{"formula": "LaMgCo", "sg": "Cmcm", "xc": "DFT-r2SCAN", "largest atomic moment [μB]": 1.57, "magnetisation [T]": 0.00, "size of the spin polarisation at Fermi level [%]": 0.00, "lead of parallel spins over the best other order [meV per magnetic atom]": -37}
{"formula": "MoTcSi", "sg": "Pnma, No. 62", "xc": "DFT-r2SCAN", "largest atomic moment [μB]": 0.42, "magnetisation [T]": 0.00, "size of the spin polarisation at Fermi level [%]": 0.00, "lead of parallel spins over the best other order [meV per magnetic atom]": -5}
{"formula": "AlMoF₆", "sg": "R-3, No. 148", "xc": "r²SCAN+U+rVV10", "remark": "the magnetic order is undecided", "largest atomic moment [μB]": 1.77, "magnetisation [T]": 0.37, "lead of parallel spins over the best other order [meV per magnetic atom]": 0.0}
{"formula": "NbC₆", "sg": "R-3m, No. 166", "xc": "DFT-r2SCAN", "largest atomic moment [μB]": 0.65, "magnetisation [T]": 0.00, "size of the spin polarisation at Fermi level [%]": 0.00, "lead of parallel spins over the best other order [meV per magnetic atom]": -7}
{"formula": "Cu₃WO₆", "sg": "Ia-3, No. 206", "xc": "r²SCAN+U", "largest atomic moment [μB]": 0.70, "magnetisation [T]": 0.00, "lead of parallel spins over the best other order [meV per magnetic atom]": -6}
{"formula": "GeV2O6", "sg": "P-1", "xc": "r²SCAN+U", "remark": "the magnetic order is undecided", "largest atomic moment [μB]": 0.81, "magnetisation [T]": 0.25, "lead of parallel spins over the best other order [meV per magnetic atom]": 0.0}
{"formula": "Sr₂IrO₄", "sg": "P-62m, No. 189", "xc": "DFT-r2SCAN", "remark": "the magnetic order is undecided", "largest atomic moment [μB]": 0.46, "magnetisation [T]": 0.04, "lead of parallel spins over the best other order [meV per magnetic atom]": -4, "experiment": "Sr2IrO4 (I41/acd): saturation moment per atom 0.0071 μB (polycrystal, 5 K, weak ferromagnet, moment at 70 kOe, vibrating sample magnetometer); Sr2IrO4 (tetragonal layered perovskite, I41/acd): ordered moment 0.36 μB (single crystal, for Ir, single-crystal neutron scattering)"}
{"formula": "CsCo2As2", "sg": "P-3m1", "xc": "DFT-r2SCAN", "largest atomic moment [μB]": 1.47, "magnetisation [T]": 0.00, "size of the spin polarisation at Fermi level [%]": 0.00, "lead of parallel spins over the best other order [meV per magnetic atom]": -46}